crystal; symmetry; case; method; remark; result; lab value
orthorhombic TiPdSi2; Pmc2_1; -; r2SCAN meta-GGA; -; density of states N(E) averaged over approximately E_F ± 0.2 eV 0.382 states/eV per atom; -
monoclinic HfSn2SSe5; Cm; two-dimensional (2D) nanosheet, 2 layers; DFT-LDA; doubtful; ionization potential 6.09 eV; -
titanium(IV) oxide; -; thin (101)-oriented layer, about 10 Å thick, with S for the outermost O; DFT (PBEsol); -; calculated E_g 1.52 eV; -
(100) orthorhombic Cd5S4Se surface; Imm2; 8.3 Å film; r2SCAN meta-GGA; -; ionization potential 6.21 eV; -
(110) orthorhombic SiGe surface; Imm2; 6.9 Å film, hydrogen-capped; DFT (PBE); -; calculated minimum direct energy gap 1.951 eV; -
(010) monoclinic RbInBr4 surface; P2_1/c; 7.2 Å film; r2SCAN meta-GGA; -; EA 3.62 eV; -
trigonal Pd6GeSi2; P3; neutral Si vacancy (site 2 of 2), 27-atom cell, from the pure elements; PET-MAD-S 1.6 (machine-learned potential); -; formation enthalpy 2.30 eV; -
TaMoSe2Te2; P1; -; PBE+D3(BJ); doubtful; density of states N(E) averaged over approximately E_F ± 0.4 eV 0.520 states/eV per atom; -
α-tungstia; P4/nmm; neutral O vacancy (next to 1 W), 32-atom cell; DFT (PBEsol); doubtful; "net spin magnetization integrated over the cell 0.440 μB; highest spin moment of any atom 0.123 μB"; -
(100) tetragonal Na6PbO5 surface; I4mm; 11.7 Å film; r2SCAN meta-GGA; doubtful: it includes the strain energy of another functional's geometry; surface energy σ 1.04 J/m2; -
WMoTe4; P-6m2; Fe substituting for Mo, 1 in 4; mBJ; -; "net spin magnetization integrated over the cell 2 μB; highest spin moment of any atom 2.600 μB"; -
(11-20) trigonal LaNdO3 surface; P3m1; 3.8 Å film; MACE-MPA-0 (machine-learned potential); -; surface energy σ 0.95 J/m2; -
monoclinic Mg6SbAs3; Cm; -; DFT (PBE); -; "volumetric mass density 3.559 g/cm³; mean nearest-neighbour distance 2.696 Å; cell parameter a 15.64 Å; unit cell dimension b 4.318 Å; length of lattice vector c 7.699 Å; cell angle beta (conventional cell) 118.0 deg"; -
hexagonal hafnium(IV) selenide; P6_3/mmc; two-dimensional (2D) nanosheet, 3 layers; PBE+D3(BJ); -; EA 5.61 eV; -
trigonal In2AlNP2; P3m1; -; RPBE; doubtful: it includes the strain energy of another functional's geometry; E_f -0.08 eV/atom; -
Sr2N; R-3m; (11-20) surface, 3.8 Å film; DFT (PBEsol); -; vacuum work function 1.88 eV; -
NbRh; P4/mmm; -; DFT-LDA; -; density of states N(E) averaged over approximately E_F ± 0.4 eV 0.883 states/eV per atom; -
NaCl-type scandium monophosphide; -; Ge incorporated on the P sublattice, 1 in 16; DFT (PBEsol); -; density of states N(E) averaged over approximately E_F ± 0.4 eV 0.204 states/eV per atom; -
trigonal Nb2WCN2; P3m1; neutral N vacancy (next to 6 Nb), 24-atom cell, from the pure elements; DFT (PBEsol); -; formation enthalpy 4.66 eV; -
CsCl-type SiRu; Pm-3m; neutral Ru vacancy, 32-atom cell, Ru-rich; r2SCAN meta-GGA; -; formation enthalpy 2.25 eV; -
cubic CsRb3; Fm-3m; -; DFT (PBEsol); -; mean atomic volume 90.9 Å³/atom; -
chalcopyrite copper indium selenide; I-42d; -; MACE-MPA-0 (machine-learned potential); -; mean atomic volume 25.4 Å³/atom; volume 24.29 Å³/atom (diffraction)
(110) tetragonal Ti2PdZn surface; P4/mmm; 9.0 Å film; DFT (PBEsol); -; vacuum work function 4.62 eV; -
willemite-II trisilicon tetranitride; -; C incorporated on the N sublattice, 1 in 16; DFT (PBEsol); -; "cell parameter a 6.483 Å; average distance from the impurity site to the 3 nearest atoms 1.823 Å; per-atom volume change ΔV/V_0 1.182 %"; -